HSE06@PBE gives GeSiO4 (space group C2221) a calculated band gap E$_g$ of 6.14 eV.
GGA-PBE predicts that Ti$_3$Hf$_2$C$_2$N$_3$ (space group R3m) has a DOS near E$_F$ (about ±0.4 eV) of 0.301 states/eV per atom.
GGA-PBEsol gives a 2D sheet of Zr$_4$Se$_4$Te$_3$S a heat of formation of -1.17 eV atom⁻¹.
GGA-PBEsol gives the (110) facet of Mg$_3$Zn$_2$O$_5$ (space group I4/mmm) (film 4.2 angstroms in thickness) a γ$_{surf}$ of 0.89 J/m².
PBE+D3(BJ) predicts that a $\mathrm{V_{Se}}^{0}$ center (site 2 of 5) in Mo$_4$Se$_5$S$_3$ (space group Cm) (simulation box of 24 atoms) has a calculated largest energy gap near the Fermi level of 0.262 eV and a calculated electronic gap between occupied and empty levels of 0.262 eV.
GGA-PBE gives TaWMo$_2$ (space group P2/m) a DOS near E$_F$ (about ±0.4 eV) of 0.472 states/eV per atom, a polycrystalline shear modulus in the Voigt-Reuss-Hill approximation of 114.4 GPa, an E$_{VRH}$ of 298.8 GPa and a VRH Poisson's ratio of 0.306.
LDA gives the (11-20) surface of NbMoAs2 (space group P-6m2) (9.5 Å film) a work function Φ of 4.41 eV.
GGA-PBEsol gives MgCr$_2$Se$_4$ (space group Fd-3m) a B$_0$ of 73 GPa.
GGA-PBEsol gives a sheet of GeAs a calculated band gap E$_g$ of 1.45 eV.
GGA-PBE predicts that a neutral O vacancy (site 2 of 3) in GeSi2O6 (space group C2) (36-atom cell) has a mean outward relaxation of the nearest neighbours around the defect of -0.274 Å and a displacement d$_{max}$ of the most displaced host atom of 0.590 Å.
r2SCAN0 gives In2AsP (space group P-4m2) a calculated band gap E$_g$ of 2.10 eV.
SevenNet-l3i5 (machine-learned potential) gives Pb2SbAs3O12 (space group P312) a B$_0$ of 103 GPa.
Experiment gives ZrSi2 (Cmcm) a = 3.72, b = 14.76, c = 3.67 Å (diffraction, on the paper's own axes). r²SCAN gives ZrSi2 (space group Cmcm) a unit-cell edge length a of 3.688 Å, a lattice parameter b of 14.87 Å and a c-axis length of 3.665 Å.
PET-OMAD-S (machine-learned potential) predicts that the (100) facet of PtCuAl$_4$ (space group I422) (film 6.0 angstroms in thickness) has a γ$_{surf}$ of 1.48 J/m².
LDA gives a sheet of InGaSe2 (space group P-3m1) (3 layers) (remark: doubtful) a VBM depth below vacuum of 5.74 eV.
r²SCAN predicts that a $\mathrm{Cl_{O}}$ center (4-fold site) in Na$_2$Zn$_2$O$_3$ (space group P4$_3$2$_1$2) (1-in-12 replacement) has a calculated largest energy gap near the Fermi level of 1.733 eV and a calculated electronic gap between occupied and empty levels of 0.000 eV.
GGA-PBE predicts that the (11-20) surface of Ga5P3As2 (space group R3m) (4.0 Å film) has a mean nearest-neighbor separation of 2.340 Å, a distance between the top and bottom atomic planes of the slab of 2.631 Å and a min. internuclear distance of 2.308 Å.
optB86b-vdW predicts that a 2D sheet of TaReS$_4$ (space group Pm) (1L) (remark: doubtful: it includes the strain energy of another functional's geometry) has a heat of formation of -0.97 eV atom⁻¹.
r²SCAN gives Al$_5$Ga$_3$As$_4$Sb$_4$ (space group Pm) a direction-averaged hole mass m$_h$ (harmonic mean) of 0.177 m0 and a ΔE$_{mix}$ vs. R3m Ga$_2$AsSb and R3m Al$_2$AsSb of 13.47 meV/atom.
GGA-PBEsol predicts that SnGe$_2$W$_3$O$_{15}$ (space group Cm) (remark: doubtful: the cell and its end members may not have kept one structure) has a ΔE$_{mix}$ vs. Cm SnWO$_5$ and Cm GeWO$_5$ of -2.949 meV/atom.
GGA-PBEsol gives the (110) facet of Mn$_2$ZnAl (space group P4/mmm) (film 5.7 angstroms in thickness) a γ$_{surf}$ of 2.04 J/m².
In the lab, SiO2 (P3121) shows a formation enthalpy of -910.94 kJ/mol, or -3.1471 eV/atom (alpha, 298 K). GGA-PBEsol gives alpha-quartz silicon(IV) oxide (remark: doubtful: it includes the strain energy of another functional's geometry) a heat of formation of -2.86 eV atom⁻¹.
r²SCAN predicts that a neutral B vacancy (next to 2 B, 3 Co, 2 Fe and 2 Ni) in FeCo2NiB4 (space group Amm2) (24-atom cell) (remark: doubtful) has a DOS near E$_F$ (about ±0.4 eV) of 0.473 states/eV per atom, a DOS spin polarization near E$_F$ of -20.22 %, a total magnetization of the cell of 4.265 Bohr magnetons and a max. atomic spin moment m$_s$ of 1.623 Bohr magnetons.
GGA-PBE gives the (11-20) facet of Y$_3$Si$_2$I (space group P-3m1) (film 6.2 angstroms in thickness) a DOS near E$_F$ (about ±0.2 eV) of 0.921 states/eV per atom.
GGA-PBE predicts that the (110) surface of Cs2AgGaF6 (space group Fm-3m) (12.7 Å film) has a VBM depth below vacuum of 6.40 eV.
r²SCAN predicts that a $\mathrm{S_{Br}}$ center in H$_2$Cd$_2$O$_2$BrCl (space group P3m1) (25% S doping) (remark: doubtful) has a total magnetization of the cell of 1 Bohr magnetons and a max. atomic spin moment m$_s$ of 0.503 Bohr magnetons.
LAK gives ZrMoN$_2$ (space group P-6m2) a DOS near E$_F$ (about ±0.4 eV) of 0.392 states/eV per atom.
PET-OMat-S (machine-learned potential) predicts that MoFePtNi (space group P4mm) (remark: without LO-TO splitting) has a highest phonon wavenumber at q = 0 (without LO–TO splitting) of 244 cm⁻¹.
GGA-PBEsol gives a $\mathrm{Al_{Cd}}$ center in a sheet of cadmium diiodide (in-plane strain ε$_{xx}$ = ε$_{yy}$ = +2.25%, 14.3% Al) a max. atomic spin moment m$_s$ of 0.212 Bohr magnetons.
In the lab, TiO2 (rutile, P42/mnm) shows an electron affinity of 3.9 eV (approximate). GGA-PBEsol predicts that the (100) facet of rutile titanium(IV) oxide (film 9.2 angstroms in thickness) has an EA of 5.29 eV.
LDA predicts that a $\mathrm{V_{P}}^{0}$ center (next to 2 B) in Al$_5$B$_2$P$_7$ (space group Cm) (28-atom supercell, elemental reference states) (remark: doubtful: it includes the strain energy of another functional's geometry) has a ΔE$_f$ of 4.10 eV.
GGA-PBE predicts that the (110) facet of zircon-type gadolinium orthovanadate (film 10.3 angstroms in thickness) has a VBM depth below vacuum of 7.39 eV.